First-principles data

## monoclinic GaTe (C2/m)
r2SCAN results
lattice constant a: 18.209 Å
length of lattice vector c: 10.810 Å
beta: 107.36 deg
observed: a = 17.404, b = 4.077, c = 10.456 Å (on the paper's own axes)

## La2O2Te (I4/mmm)
B3LYP results
lattice constant a: 4.170 Å
length of lattice vector c: 13.397 Å
observed: a = 4.119, c = 13.085 Å (powder X-ray diffraction)

## NbS₂Cl₂ (C2/m, no. 12)
PBE results
remark: it relaxed far from the starting structure
lattice constant a: 6.363 Å
unit cell dimension b: 11.185 Å
length of lattice vector c: 7.997 Å
beta: 111.44 deg
observed: a = 6.278, b = 11.091, c = 6.693 Å (crystal structure determination, on the paper's own axes)

## TmPO₄ (I4₁/amd, no. 141)
LDA results
lattice constant a: 6.718 Å
length of lattice vector c: 5.886 Å
observed: a = 6.83, c = 5.98 Å (xenotime, single crystal, single-crystal X-ray diffraction)

## alpha-Cd₃As₂ (I4₁/acd, no. 142)
PBE0 results
lattice constant a: 12.818 Å
length of lattice vector c: 25.397 Å
observed: a = 12.67, c = 25.48 Å (α, body-centered tetragonal, single crystal, X-ray Weissenberg photographs)

## rutile FeF2 (P42/mnm)
vdW-DF-cx results
lattice constant a: 4.658 Å
length of lattice vector c: 3.330 Å
observed: a = 4.7 Å (tP6)

## Ga₄SnS₇ (Pc, no. 7)
PBE results
lattice constant a: 7.388 Å
unit cell dimension b: 6.506 Å
length of lattice vector c: 12.680 Å
beta: 106.08 deg
observed: a = 7.269, b = 6.361, c = 12.408 Å (293 K, X-ray diffraction, on the paper's own axes)

## RhSi (P2₁/c, no. 14)
PBE+D3 results
lattice constant a: 4.571 Å
unit cell dimension b: 4.576 Å
length of lattice vector c: 5.513 Å
beta: 116.40 deg
observed: a = 4.588, b = 4.568, c = 5.535 Å (on the paper's own axes)

## BaZnOS (Cmcm, no. 63)
BLYP results
lattice constant a: 4.034 Å
unit cell dimension b: 13.328 Å
length of lattice vector c: 6.274 Å
observed: a = 3.962, b = 12.854, c = 6.117 Å (240 K, diffraction, on the paper's own axes)

## RbPb₂Br₅ (I4/mcm, no. 140)
revPBE results
lattice constant a: 8.783 Å
length of lattice vector c: 16.246 Å
observed: a = 8.445, c = 14.593 Å (tetragonal (NH4)Pb2Br5 type, 300 K, synchrotron X-ray powder diffraction)

## cubic BAs (F-43m)
B3LYP results
lattice constant a: 4.822 Å
observed: a = 4.777 Å (cubic, 298 K)

## Mo₂S₃ (P2₁/m, no. 11)
HSE06 results
lattice constant a: 6.104 Å
unit cell dimension b: 3.165 Å
length of lattice vector c: 8.641 Å
beta: 102.60 deg

## ilmenite FeTiO₃ (R3̄, no. 148)
PBE results
lattice constant a: 5.080 Å
length of lattice vector c: 14.081 Å
observed: a = 5.09, c = 14.07 Å (ilmenite)

## Bi₂I₄O₁₃ (P2₁2₁2₁, no. 19)
r2SCAN results
lattice constant a: 5.763 Å
unit cell dimension b: 12.386 Å
length of lattice vector c: 16.952 Å
observed: a = 5.683, b = 12.394, c = 16.849 Å (163 K, diffraction, on the paper's own axes)

## TiOCl (Pmmn, no. 59)
r2SCAN results
lattice constant a: 3.377 Å
unit cell dimension b: 3.769 Å
length of lattice vector c: 8.314 Å
observed: a = 3.789 Å (orthorhombic layered, 293 K, powder x-ray diffraction, on the paper's own axes)

## orthorhombic perovskite TbFeO₃
HSEsol results
lattice constant a: 5.554 Å
unit cell dimension b: 7.551 Å
length of lattice vector c: 5.245 Å
observed: a = 5.33, b = 5.6, c = 7.65 Å (orthorhombic perovskite, single crystal, 300 K, Pbnm setting, x-ray diffraction, on the paper's own axes)

## monoclinic Ga₂O₃
r2SCAN+D3 results
lattice constant a: 12.212 Å
unit cell dimension b: 3.032 Å
length of lattice vector c: 5.796 Å
beta: 103.80 deg
observed: a = 12.21, b = 3.04, c = 5.8 Å (monoclinic beta, on the paper's own axes)

## SiS2-type BeCl₂
r2SCAN results
lattice constant a: 5.402 Å
unit cell dimension b: 10.069 Å
length of lattice vector c: 5.229 Å
observed: a = 5.285, b = 9.807, c = 5.227 Å (diffraction, on the paper's own axes)

## vysotskite (PdS)
MS2 results
lattice constant a: 6.455 Å
length of lattice vector c: 6.643 Å
observed: a = 6.44, c = 6.64 Å (PdS type)

## Sr₂SnS₃F₂ (Pnma, no. 62)
PBEsol results
lattice constant a: 5.894 Å
unit cell dimension b: 18.801 Å
length of lattice vector c: 5.885 Å
observed: a = 5.936, b = 18.842, c = 5.949 Å (diffraction, on the paper's own axes)

## NbFeSb (F4̄3m, no. 216)
B3LYP results
lattice constant a: 5.961 Å
observed: a = 5.949 Å (polycrystal, 95.1% dense, X-ray diffraction)

## K₂O₂ (Cmce, no. 64)
AM05 results
lattice constant a: 6.719 Å
unit cell dimension b: 6.983 Å
length of lattice vector c: 6.488 Å
observed: a = 6.736, b = 7.001, c = 6.479 Å (diffraction, on the paper's own axes)

## NaAsS2 (P21/c)
revPBE results
remark: it relaxed far from the starting structure
lattice constant a: 6.207 Å
unit cell dimension b: 12.093 Å
length of lattice vector c: 5.767 Å
beta: 87.52 deg

## Pb₂MnO₄ (P4̄2₁c, no. 114)
r2SCAN+D4 results
lattice constant a: 12.820 Å
length of lattice vector c: 5.115 Å
observed: a = 12.773, c = 5.142 Å (diffraction)

## KH₃Se₂O₆ (Pbcn, no. 60)
r2SCAN results
lattice constant a: 16.126 Å
unit cell dimension b: 6.230 Å
length of lattice vector c: 6.333 Å

## YAuGe (P6₃mc, no. 186)
vdW-DF2 results
lattice constant a: 4.599 Å
length of lattice vector c: 7.627 Å
observed: a = 4.406, c = 7.301 Å (single crystal, 295 K, single-crystal X-ray diffraction)

## KEuGeS₄ (P2₁, no. 4)
PBE results
lattice constant a: 6.741 Å
unit cell dimension b: 6.735 Å
length of lattice vector c: 8.822 Å
beta: 107.13 deg

## AuGa₂ (Fm3̄m, no. 225)
B3LYP results
lattice constant a: 6.319 Å
observed: a = 6.076 Å (C1)

## Cr2GeC MAX phase (P63/mmc)
MS2 results
lattice constant a: 2.969 Å
length of lattice vector c: 11.962 Å
observed: a = 2.95 Å (powder, X-ray diffraction)

## K₃SmGa₃B₁₂S₁₂I (P6₃22, no. 182)
BEEF-vdW results
lattice constant a: 13.006 Å
length of lattice vector c: 9.424 Å
observed: a = 12.921, c = 9.318 Å (293 K, diffraction)

## GdAg₂ (I4/mmm, no. 139)
BEEF-vdW results
lattice constant a: 3.827 Å
length of lattice vector c: 9.529 Å
observed: a = 3.728, c = 9.296 Å (MoSi2 type, X-ray diffraction)

## Cu₂ZnSiS₄ (Pmn2₁, no. 31)
r2SCAN results
lattice constant a: 7.316 Å
unit cell dimension b: 6.412 Å
length of lattice vector c: 6.120 Å
observed: a = 7.437, b = 6.4, c = 6.139 Å (single crystal, 296 K, single-crystal X-ray diffraction, on the paper's own axes)